ScB5P6 (#38), on the lattice of AlB5P6; LDA; density of states within about 0.4 eV of the Fermi level: 0.175 states/eV per atom
SnGa4Se7 (Pc), -1% uniaxial strain along [001]; HSE06@PBE; theoretical smallest direct gap: 2.564 eV; vs expt.: unstrained SnGa4Se7 (Pc): band gap = 2.55 eV
LaAgO2 (P63/mmc), at 5 GPa; HSE06@PBE; theoretical smallest direct gap: 4.332 eV
TiSiO4 (#65); GW (G0W0@PBE); theoretical band gap: 2.79 eV
NbW6 (Fmmm); PBE; lattice constant a: 3.198 Å; lattice constant b: 4.524 Å; lattice constant c: 31.71 Å; density: 17.32 g/cm³; mean distance to the nearest neighbour: 2.752 Å; shortest distance from W to its first shell of neighbours: 2.746 Å
CaMgNH (I41md); PET-OMat-S (machine-learned potential); volume: 13.6 Å³ per atom
CdSb (#61), -2% biaxial strain in the (010) plane; PBE; lattice constant a: 6.465 Å; lattice constant b: 8.578 Å; lattice constant c: 8.545 Å; density: 6.564 g/cm³; mean distance to the nearest neighbour: 2.850 Å; shortest distance from Sb to its first shell of neighbours: 2.850 Å; vs expt.: CdSb (Pbca): a = 6.471, b = 8.253, c = 8.526 Å (quoted from Almin, on the paper's own axes); unstrained CdSb (orthorhombic, Pbca): density = 6.92 g/cm³
TiNbSi4 (#38); SevenNet-0 (machine-learned potential); formation energy: -0.56 eV per atom
Ba2AlTaO6 (P4/mmm); PBEsol; theoretical smallest direct gap: 1.274 eV
BiSb3Se3Te3 (R3m), -1.6% uniaxial strain along [100]; PBE+D3(BJ) (remark: doubtful: the gap is so narrow that the bands may be inverted); electron effective mass: 0.10 electron masses
SnSi2 (#119), -0.8% biaxial strain in the (110) plane; PET-MAD-S 1.6 (machine-learned potential); lowest optical phonon at the zone centre (negative if imaginary): 71.11 cm⁻¹
GeSnO3 (#221); PBE; density: 5.959 g/cm³; mean distance to the nearest neighbour: 2.196 Å; lattice constant a: 4.055 Å; mean distance from the Ge site to its 12 nearest neighbours: 2.868 Å
InBNAs (#160); PBEsol; bulk modulus: 121 GPa
WMnCo2P2 (Pmn21), +1% biaxial strain in the (100) plane; PBEsol; volume: 11.5 Å³ per atom
SnGeC14 (#115), -1% biaxial strain in the (001) plane; LDA; volume: 7.2 Å³ per atom
Pb3SnS4 (#123), +1.6% biaxial strain in the (110) plane; PBEsol (remark: doubtful: the k-mesh, or the interpolation on it, may be too coarse); mean distance to the nearest neighbour: 2.920 Å; shortest distance from Pb to its first shell of neighbours: 2.920 Å; longest distance from Pb to its first shell of neighbours: 3.047 Å
Mg2Cd4ZnSe7 (#160), +2% uniaxial strain along [0001]; PBEsol; volume: 27.0 Å³ per atom
KNa4CoO4 (#31); r2SCAN; magnetic moment: 0.00 μB per atom
reidite (ZrSiO4) (I41/a), +1% biaxial strain in the (100) plane; PBEsol; volume: 9.9 Å³ per atom; vs expt.: unstrained ZrSiO4 (I41/a): volume = 9.81 Å³/atom (diffraction)
Cs2Te (#194); PBE; formation energy: -0.99 eV per atom; vs expt.: Cs2Te (Pnma): formation enthalpy = -363 kJ/mol, or -1.254 eV per atom (at 298.15 K, by solution calorimetry)
C2GeSi5 (Cm); PBEsol; density of states within about 0.2 eV of the Fermi level: 0.279 states/eV per atom
KLiS2 (#194); SevenNet-0 (machine-learned potential) (remark: without LO-TO splitting); highest zone-center phonon: 492 cm⁻¹
BaMn4O8 (#166); PBE; volume: 13.9 Å³ per atom
kesterite-type Cu2ZnGeTe4, +0.8% biaxial strain in the (001) plane; PBEsol; volume: 26.7 Å³ per atom
TaNbAs2 (Imm2), -1% biaxial strain in the (001) plane; optB88-vdW; energy relative to the unstrained cell: 3.335 meV/atom; mean in-plane stress, positive in tension: -2.993 GPa
InGa3Te4 (#156), -1.5% uniaxial strain along [1-100]; rVV10; energy relative to the unstrained cell: 1.203 meV/atom; uniaxial stress, positive in tension: -0.784 GPa
VOBr, two-dimensional (2D) nanosheet, +1% biaxial strain in its plane; optB86b-vdW+U (remark: doubtful: the run may have ended in a false, metastable or unconverged electronic or spin state); density of states within about 0.2 eV of the Fermi level: 0.689 states/eV per atom; spin polarisation near the Fermi level: 100 %; largest spin moment on one atom: 1.991 μB
SrHfCu2Sb4 (#99), at 4 GPa; PBE; volume: 22.2 Å³ per atom
In2GaP2As (#44); PBEsol+D3; formation energy: -0.26 eV per atom
InTe (#194), +0.8% uniaxial strain along [11-20]; CHGNet 0.3.0+D3(BJ) (machine-learned potential) (remark: without LO-TO splitting); highest zone-center phonon: 176 cm⁻¹
YCr2B6 (#71); SevenNet-l3i5 (machine-learned potential); volume: 9.2 Å³ per atom
Nb3Mn2Si (#227); PBE; largest spin moment on one atom: 0.490 μB